Calculated properties

1. Yb2Ti2O7 (Fd-3m): r2SCAN meta-GGA (remark: the magnetic order is undecided) maximum atomic magnetic moment μ$_{max}$ 0.90 Bohr magnetons, μ_0M_s 0.19 T, energetic preference for ferromagnetism over the lowest-lying alternative ordering 1 meV per magnetic atom [experimental value: ordered moment = 0.95 μB (for Yb, at 0.06 K, by neutron diffraction, on a powder)]
2. PdAl$_7$Ru$_8$O$_{32}$ (No. 2): r2SCAN meta-GGA maximum atomic magnetic moment μ$_{max}$ 1.41 Bohr magnetons, μ_0M_s 0.00 T, energetic preference for ferromagnetism over the lowest-lying alternative ordering -138 meV per magnetic atom
3. B2 CoAl (Pm-3m): r2SCAN meta-GGA maximum atomic magnetic moment μ$_{max}$ 0.60 Bohr magnetons, μ_0M_s 0.00 T, absolute value of the spin polarization at E$_F$ 0.00 %, energetic preference for ferromagnetism over the lowest-lying alternative ordering -22 meV per magnetic atom
4. Sr$_2$InRuO$_6$ (No. 14): r2SCAN meta-GGA maximum atomic magnetic moment μ$_{max}$ 1.59 Bohr magnetons, μ_0M_s 0.00 T, energetic preference for ferromagnetism over the lowest-lying alternative ordering -15 meV per magnetic atom
5. Hf$_6$Fe$_{16}$Si$_7$ (No. 225): r2SCAN meta-GGA maximum atomic magnetic moment μ$_{max}$ 2.40 Bohr magnetons, μ_0M_s 0.00 T, absolute value of the spin polarization at E$_F$ 0.00 %, energetic preference for ferromagnetism over the lowest-lying alternative ordering -18 meV per magnetic atom
6. Hf$_2$CdBi$_2$ (No. 139): r2SCAN meta-GGA (remark: the magnetic order is undecided) maximum atomic magnetic moment μ$_{max}$ 0.20 Bohr magnetons, μ_0M_s 0.06 T, absolute value of the spin polarization at E$_F$ 11 %, energetic preference for ferromagnetism over the lowest-lying alternative ordering -0.2 meV per magnetic atom
7. NiRh2 (Immm): r2SCAN meta-GGA maximum atomic magnetic moment μ$_{max}$ 0.82 Bohr magnetons, μ_0M_s 0.51 T, absolute value of the spin polarization at E$_F$ 21 %, energetic preference for ferromagnetism over the lowest-lying alternative ordering 6 meV per magnetic atom
8. La$_{31}$V (No. 123): r2SCAN meta-GGA maximum atomic magnetic moment μ$_{max}$ 3.49 Bohr magnetons, μ_0M_s 0.00 T, absolute value of the spin polarization at E$_F$ 0.00 %, energetic preference for ferromagnetism over the lowest-lying alternative ordering -515 meV per magnetic atom
9. ScZr (No. 187): r²SCAN+rVV10 (remark: the magnetic order is undecided) maximum atomic magnetic moment μ$_{max}$ 0.14 Bohr magnetons, μ_0M_s 0.07 T, absolute value of the spin polarization at E$_F$ 4 %, energetic preference for ferromagnetism over the lowest-lying alternative ordering 4 meV per magnetic atom
10. Hg$_8$Cd$_3$WTe$_8$S$_4$ (No. 8): r²SCAN+rVV10 (remark: the magnetic order is undecided) maximum atomic magnetic moment μ$_{max}$ 0.31 Bohr magnetons, μ_0M_s 0.00 T, absolute value of the spin polarization at E$_F$ 0.00 %, energetic preference for ferromagnetism over the lowest-lying alternative ordering -3 meV per magnetic atom
11. Mn$_7$Os$_3$ (No. 4): r2SCAN meta-GGA maximum atomic magnetic moment μ$_{max}$ 3.80 Bohr magnetons, μ_0M_s 0.00 T, absolute value of the spin polarization at E$_F$ 0.00 %, energetic preference for ferromagnetism over the lowest-lying alternative ordering -216 meV per magnetic atom
12. Ca5In3 (I4/mcm): r2SCAN meta-GGA (remark: the magnetic order is undecided) maximum atomic magnetic moment μ$_{max}$ 0.08 Bohr magnetons, μ_0M_s 0.00 T, absolute value of the spin polarization at E$_F$ 7 %
13. Al3Pd2U (P6/mmm, #191): r2SCAN meta-GGA maximum atomic magnetic moment μ$_{max}$ 2.43 Bohr magnetons, μ_0M_s 0.00 T, absolute value of the spin polarization at E$_F$ 0.00 %, energetic preference for ferromagnetism over the lowest-lying alternative ordering -53 meV per magnetic atom [experimental value: ordered moment = 0.85 μB (hexagonal, for U)]
14. Rb$_8$Li$_8$Mg$_7$MoO$_{16}$ (No. 1): r2SCAN meta-GGA maximum atomic magnetic moment μ$_{max}$ 0.91 Bohr magnetons, μ_0M_s 0.00 T, energetic preference for ferromagnetism over the lowest-lying alternative ordering -1 meV per magnetic atom
15. CaLaFeO$_4$ (No. 107): HSE06 hybrid DFT maximum atomic magnetic moment μ$_{max}$ 3.88 Bohr magnetons, μ_0M_s 0.00 T, energetic preference for ferromagnetism over the lowest-lying alternative ordering -217 meV per magnetic atom
16. Co$_2$Ge$_3$ (No. 15): r2SCAN meta-GGA (remark: the magnetic order is undecided) maximum atomic magnetic moment μ$_{max}$ 0.10 Bohr magnetons, μ_0M_s 0.03 T, absolute value of the spin polarization at E$_F$ 42 %, energetic preference for ferromagnetism over the lowest-lying alternative ordering 1 meV per magnetic atom
17. Ba$_8$IrO$_2$ (No. 12): r2SCAN meta-GGA (remark: the magnetic order is undecided) maximum atomic magnetic moment μ$_{max}$ 0.03 Bohr magnetons, μ_0M_s 0.01 T, absolute value of the spin polarization at E$_F$ 5 %
18. perovskite thulium manganite: r²SCAN+U (remark: 4f moments left out) maximum atomic magnetic moment μ$_{max}$ 3.34 Bohr magnetons, μ_0M_s 0.85 T, energetic preference for ferromagnetism over the lowest-lying alternative ordering 4 meV per magnetic atom [experimental value: ordered moment = 3.75 μB (orthorhombic perovskite, for Mn, 2 K, neutron powder diffraction)]
19. U$_3$Co$_4$Ge$_7$ (No. 139): r2SCAN meta-GGA maximum atomic magnetic moment μ$_{max}$ 2.14 Bohr magnetons, μ_0M_s 0.07 T, absolute value of the spin polarization at E$_F$ 0.00 %
20. Ag$_8$Al$_7$HfTe$_{16}$ (No. 82): DFT (PBEsol) (remark: the magnetic order is undecided) maximum atomic magnetic moment μ$_{max}$ 0.39 Bohr magnetons, μ_0M_s 0.01 T, absolute value of the spin polarization at E$_F$ 94 %, energetic preference for ferromagnetism over the lowest-lying alternative ordering 0.0 meV per magnetic atom
21. Yb$_3$AlO (No. 221): r2SCAN meta-GGA maximum atomic magnetic moment μ$_{max}$ 0.26 Bohr magnetons, μ_0M_s 0.10 T, absolute value of the spin polarization at E$_F$ 91 %, energetic preference for ferromagnetism over the lowest-lying alternative ordering 6 meV per magnetic atom
22. HfVF$_6$ (No. 225): r2SCAN meta-GGA maximum atomic magnetic moment μ$_{max}$ 2.25 Bohr magnetons, μ_0M_s 0.00 T, energetic preference for ferromagnetism over the lowest-lying alternative ordering -4 meV per magnetic atom
23. C4AF (Ca$_2$FeAlO$_5$) (No. 46): r2SCAN meta-GGA maximum atomic magnetic moment μ$_{max}$ 3.76 Bohr magnetons, μ_0M_s 0.00 T, energetic preference for ferromagnetism over the lowest-lying alternative ordering -230 meV per magnetic atom
24. YbAgS2 (I41/amd): r²SCAN+rVV10 (remark: the magnetic order is undecided) maximum atomic magnetic moment μ$_{max}$ 0.60 Bohr magnetons, μ_0M_s 0.00 T